DFT results

When the (110) surface plane of ScPdCuSn (space group F-43m, cubic) (6.8 Å film) is calculated with HSEsol, the computed band gap is 0.0 eV.
We ran DD-r2SCANH on Ag₂GeS₃ (space group Cmc2₁, orthorhombic) and found that its computed band gap is 1.7 eV. In the lab, it shows a band gap of 1.98 eV (optical absorption edge).
When the (010) surface plane of Gd₂Si₂O₇ (space group P2₁/c, monoclinic) (11.0 Å film) is calculated with r²SCAN, the computed band gap is 4.1 eV.
We ran GGA-PBEsol on the (100) surface plane of WCo₃ (space group Pmmn, orthorhombic) (4.0 Å film) and found that its computed band gap is 0.0 eV.
When the (11-20) surface plane of Mg₄Ag₃Sn (space group R-3m, rhombohedral) (11.8 Å film) is calculated with HSEsol, the computed band gap is 0.0 eV.
When MnRu₂As (space group Fm-3m, cubic) is calculated with SCAN, the computed band gap is 0.0 eV.
When the (10-11) surface plane of CaZn₂Sb₂ (space group P-3m1, trigonal) (13.6 Å film) is calculated with r²SCAN, the computed band gap is 0.6 eV. Measurements on bulk CaZn2Sb2 (P-3m1) find a band gap of 0.26 eV (polycrystal, thermal gap from the Seebeck maximum).
When the (11-20) surface plane of K₂AgCoH₆ (space group P-3m1, trigonal) (8.4 Å film) is calculated with HSE06, the computed band gap is 3.0 eV.
We ran HISS on the (001) surface plane of spodumene (LiAlSi₂O₆) (7.4 Å film) and found that its computed band gap is 5.9 eV.
We ran HSE12 on the (010) surface of MgCu2SiSSe3 (space group Cm) (4.0 Å film) and found that its computed band gap is 3.6 eV.
When a free-standing 2D crystal of SnSi₄C₃Ge₂ (space group Imm2, orthorhombic) (1 layer) is calculated with r²SCAN, the computed band gap is 0.0 eV.
When K₄Ba₄Hg₄Bi₃Sb (space group P-43m, cubic) is calculated with DD-r2SCANH (remark: doubtful: the k-points may have missed a band edge, or a crossing of bands), the computed band gap is 1.2 eV.
We ran r²SCAN on marrite (AgPbAsS₃) and found that its computed band gap is 1.6 eV.
When MgZr₃Co₃Ru (space group Cm, monoclinic) is calculated with PBEsol+DMFT, the computed band gap is 0.0 eV.
When the (11-20) surface of Au3Ag2In4 (space group P3m1) (9.0 Å film) is calculated with WC, the computed band gap is 0.0 eV.
When the (100) surface plane of BaCaSb (space group P4/nmm, tetragonal) (7.4 Å film) is calculated with HSE06, the computed band gap is 0.0 eV.
When the (010) surface plane of BaMgSi (space group Pnma, orthorhombic) (7.1 Å film) is calculated with PBEsol+D3, the computed band gap is 0.0 eV.
We ran r²SCAN on the (010) surface plane of Mo₂Co₃Si₄ (space group Imm2, orthorhombic) (11.6 Å film) and found that its computed band gap is 0.0 eV.
When the (100) surface plane of NbSn₂ (space group I4/mmm, tetragonal) (9.1 Å film) is calculated with r²SCAN, the computed band gap is 0.0 eV. Experimentally, bulk NbSn2 (Fddd) has a band gap of 0 eV (a metal, no gap).
When a (100) film of Al2BP3 (about 7 Å thick (on the ordered crystal's own axes), with N for the outermost P) is calculated with TASK, the computed band gap is 1.2 eV.
We ran HSE06 on the (001) surface plane of CdSn₄Te₅ (space group I4/mmm, tetragonal) (15.5 Å film) and found that its computed band gap is 0.0 eV.
We ran GGA-PBEsol on the (010) surface plane of Ba₂SrAl₂As₄ (space group C2/m, monoclinic) (4.2 Å film) and found that its computed band gap is 1.3 eV.
When a free-standing 2D crystal of BiSb₃S₃Te₃ (space group Pm, monoclinic) (2 layers) is calculated with HSE06+D3, the computed band gap is 0.8 eV.
When the (100) surface plane of ordered In₀.₆Al₀.₄P₀.₄As₀.₆ (space group Imm2, orthorhombic) (4.1 Å film) is calculated with HSE06, the computed band gap is 2.3 eV.
When the (0001) surface plane of Ru₄Rh (space group P-3m1, trigonal) (21.3 Å film) is calculated with HSE06, the computed band gap is 0.0 eV.
We ran HSE03 on the (110) surface plane of Mg₃IrAu₂ (space group P4/mmm, tetragonal) (8.8 Å film) and found that its computed band gap is 0.0 eV.
We ran HISS on a (001)-cut slab of LiCaAs (about 8 Å thick) and found that its computed band gap is 1.3 eV.
We ran HSE06 on the (100) surface plane of CoNiInSb (space group P2₁, monoclinic) (9.7 Å film) and found that its computed band gap is 0.0 eV.
When the (110) surface plane of ordered Ba₀.₅Sr₁.₅Zn (space group P4mm, tetragonal) (8.3 Å film) is calculated with HISS, the computed band gap is 0.0 eV.
When the (10-11) surface of Ta6Nb (space group R-3) (8.2 Å film) is calculated with GGA-PBEsol, the computed band gap is 0.0 eV.
When SrLaAu₃ (space group Cmcm, orthorhombic) is calculated with WC, the computed band gap is 0.0 eV.
When Fe12ZnInGe2 (space group I4/mmm) is calculated with GGA-PBEsol, the computed band gap is 0.0 eV.